DFT results

| crystal | symmetry | system | theory | result | observed |
|---|---|---|---|---|---|
| tin mercury sulfide (SnHg₃S₄) | P4̄3m, #215 | +2% (001) biaxial strain | v2-sregTM | electron effective mass 0.30 mₑ | - |
| Pd₆SbTe₂ | I4mm, #107 | P = 7.5 GPa | GGA-PBEsol | DOS within ~0.2 eV of EF 0.598 states/eV per atom | - |
| indium gallium nitride (In₂Ga₃N₅) | Cm, #8 | - | HSE | computed VBM–CBM gap 1.67 eV | In2Ga3N5 (alloy, P63mc): band gap = 2.05 eV (film, optical transmission) |
| palladium silicide (PdSi) | Pm3̄m, #221 | - | HSE | DOS within ~0.2 eV of EF 0.281 states/eV per atom; average electron speed at the Fermi level 10.62 10⁵ m/s; total energy with respect to the Pnma structure 306.3 meV per atom | - |
| MgScAlHfO6 | R3 | - | GGA-PBEsol | compression modulus 186 GPa | - |
| H-phase Ti₂AlN | - | -0.75% (112̄0) biaxial strain | MACE-MPA-0 (machine-learned potential) | strain energy 1.763 meV per atom; average of the two in-plane principal stresses (tension taken as positive) -2.888 GPa | - |
| intermetallic BaRh₃Sn₂ | P6/mmm, #191 | - | DFT-LDA | DOS within ~0.2 eV of EF 0.383 states/eV per atom | - |
| barium lanthanum titanium nitride (BaLaTi₂N₅) | P4/mmm, #123 | uniaxial [001] strain of +0.5% | GGA-PBEsol | DOS within ~0.2 eV of EF 0.604 states/eV per atom; strain energy 0.100 meV per atom; σ_uniaxial (tensile > 0) 0.904 GPa | - |
| intermetallic Fe₂Pt₂Ni₃ | Cmmm, #65 | - | PET-OMat-S (machine-learned potential) | volume per atom 12.3 A^3/atom | - |
| Ba6MgPbO2 | Fm-3m | +2% biaxial strain in the (001) plane, other dimensions held | AM05 | computed VBM–CBM gap 0.00 eV | - |
| scandium chromium germanide (ScCr₂Ge₂) | I4/mmm, #139 | -1.5% (001) biaxial strain | SOGGA | volume per atom 15.2 A^3/atom | - |
| Hf₂S₃Te | C2/m, #12 | - | r2SCAN+D3(BJ) | d_min(Hf–first shell) 2.518 angstrom; longest center-to-vertex distance in the Hf coordination polyhedron 2.551 angstrom | - |
| Si5Ge4Sn | Imm2 | at 6 GPa | GGA-PBEsol | volume per atom 20.9 A^3/atom | - |
| barium strontium iron oxide (Ba₃SrFe₂O₉) | P3̄m1, #164 | - | PBEsol+DMFT | computed VBM–CBM gap 1.82 eV | - |
| L12 Cu3Ag | Pm-3m | - | optB86b-vdW | VRH Poisson's ratio 0.348; longitudinal sound velocity vl (polycrystalline) 4.552 km/s; polycrystalline transverse sound velocity 2.195 km/s; Debye temperature from elastic wave velocities 311.6 K | - |
| manganese vanadium sulfide (Mn₂VS₄) | C2/m, #12 | - | r²SCAN | DOS within ~0.2 eV of EF 0.386 states/eV per atom; spin polarisation near the Fermi level 99.97 %; maximum spin magnetic moment on a single atom 4.161 μB | - |